First-principles data

compound; space group; system; measured; functional; remark; result
CaScTiPt2; I-4m2; (100) facet, 8.7 Å film; -; LDA; -; DOS within ~0.2 eV of E_F 1.195 states/eV per atom
RbTlI2; R3m; (11-20) facet, 12.3 Å film; -; TASK; -; CBM depth below vacuum 0.67 eV
SrAuBi; P63mc; (11-20) facet, 9.6 Å film; -; r²SCAN; doubtful: it includes the strain energy of another functional's geometry; surface energy σ 0.64 J/m²
Ti6Cr2C3N5; P1; neutral missing titanium atom (site 1 of 6), 32-atom cell; -; PBEsol; -; "DOS within ~0.4 eV of E_F 0.389 states/eV per atom; spin polarization near E_F 11.85 %; total spin moment per cell 4.429 μ_B; largest local spin magnetic moment μ_spin 1.783 μ_B"
InSbTe2S; Cm; -; -; r2SCAN+D3(BJ); -; "theoretical density 5.891 g/cm³; average nearest-neighbor distance 2.748 Å; lattice parameter a 20.87 Å; b lattice parameter 4.155 Å; lattice parameter c 7.102 Å; β (conventional cell) 106.5 deg"
NbRuNiAl; F-43m; (110) surface, 8.6 Å film; -; PBEsol; -; surface energy σ 2.10 J/m²
Zr4NbGa3; I4/mcm; -; -; r²SCAN; -; bulk modulus B 124 GPa
La2NSeF; C2/m; (110) facet, 7.6 Å film; -; HSE06; doubtful: the cells may differ in a second way, such as a distortion that only some of them made, so their differences needn't come from the stated change; theoretical min. direct gap 2.770 eV
Ca3MgPd8; P1; neutral missing calcium atom (next to 3 Ca, 1 Mg and 12 Pd), 36-atom cell, from the pure elements; -; PBEsol; -; E_f 2.48 eV
Pt2Pd4GeSi2; P1; iron atom occupying a platinum lattice site (3-fold site), 1 in 6; -; HSE06; doubtful: it includes the strain energy of another functional's geometry; substitution energy 1.01 eV
La5Sn3O; P63/mcm; carbon atom occupying an oxygen lattice site, 1 in 4; -; TM; -; DOS within ~0.4 eV of E_F 0.648 states/eV per atom
CrAu3; I4/mmm; neutral nitrogen in an interstitial position, 32-atom cell; -; HSE06; -; "DOS within ~0.4 eV of E_F 0.245 states/eV per atom; spin polarization near E_F -13.33 %; total spin moment per cell 2.109 μ_B; largest local spin magnetic moment μ_spin 4.025 μ_B"
LaCuO3; Pbcm; -; -; r2SCAN+D3(BJ); -; E_f -2.26 eV/atom
In2Al3GaP4As2; C2; -; -; GFN1-xTB (tight binding); -; "isotropic aggregate V_P 5.149 km/s; polycrystalline shear wave velocity 2.592 km/s; Debye temperature from elastic constants 303.6 K"
Sr2Ag4ZnAl3; P-4m2; neutral Al vacancy (5-fold site), 40-atom cell, from the pure elements; -; HSE06; doubtful: it includes the strain energy of another functional's geometry; E_f 0.51 eV
MnCo2Ga4; P4/mmm; -; -; r²SCAN; doubtful: the run may have ended in a false, metastable or unconverged electronic or spin state; spin polarization near E_F 1.50 %
Hf6ZrC3N4; C2/m; neutral missing hafnium atom (next to 6 C), 42-atom cell, from the pure elements; -; AM05; doubtful: it includes the strain energy of another functional's geometry; E_f 9.02 eV
Rb2ReCl6; Fm-3m; neutral Cl vacancy, 36-atom cell, from the pure elements; -; HSE06; "not the ground state; doubtful: it includes the strain energy of another functional's geometry"; E_f 2.64 eV
Li4IrO4; I4/m; -; -; TASK; "not the ground state; doubtful"; m_e* 6.59 mₑ
AgAu5Zn3Ga6; P31m; middle pair; -; PET-OMat-S (machine-learned potential); doubtful: the cell, or its vacuum, may be too small for this result; pair association energy (negative favors association) -0.049 eV
LaAuZn2Ge; I4mm; (100) surface, 6.3 Å film; -; HSE06; -; theoretical VBM–CBM gap 0.00 eV
CdSnO3; Pnma; -; a = 5.575, b = 7.871, c = 5.459 Å (powder, on the paper's own axes); r²SCAN; -; "lattice parameter a 5.600 Å; b lattice parameter 7.904 Å; lattice parameter c 5.475 Å"
Mo3W; Fm-3m; -; -; SG4; -; bulk modulus B 292 GPa
Zr3SSe4Te; P3m1; neutral Te vacancy, 36-atom cell, from the pure elements; -; r²SCAN; doubtful: it includes the strain energy of another functional's geometry; E_f 2.81 eV
Mg2Cd2ZnS5; Cm; (010) surface, 8.0 Å film; -; PBEsol; -; theoretical min. direct gap 2.414 eV
AuAgCuIn3; C2/m; (110) surface, 4.7 Å film; -; r²SCAN; -; "average nearest-neighbor distance 2.703 Å; z_max − z_min of the slab's atomic positions 3.227 Å; closest atom–atom distance 2.479 Å"
Ag3AsS4 (silver thioarsenate); I-42m; -; -; optPBE-vdW; doubtful; orientationally averaged effective hole mass (harmonic average) 0.919 mₑ
NbAu2; P6/mmm; -; -; HSE12s; -; DOS within ~0.4 eV of E_F 0.264 states/eV per atom
In4As3Sb; P-4m2; tin atom occupying an arsenic lattice site (site 2 of 2), 1 in 12; -; r²SCAN; doubtful; "total spin moment per cell 0.500 μ_B; largest local spin magnetic moment μ_spin 0.098 μ_B"
RuRh3; Pm-3m; neutral Ru vacancy, 32-atom cell; -; PBEsol; -; DOS within ~0.4 eV of E_F 1.193 states/eV per atom
LiFeCl4; I-4; (100) facet, 11.1 Å film; -; LDA; -; surface energy σ 0.20 J/m²
LiCdPSe4; I-4; (100) facet, 15.4 Å film; -; HSE06; -; surface energy σ 0.21 J/m²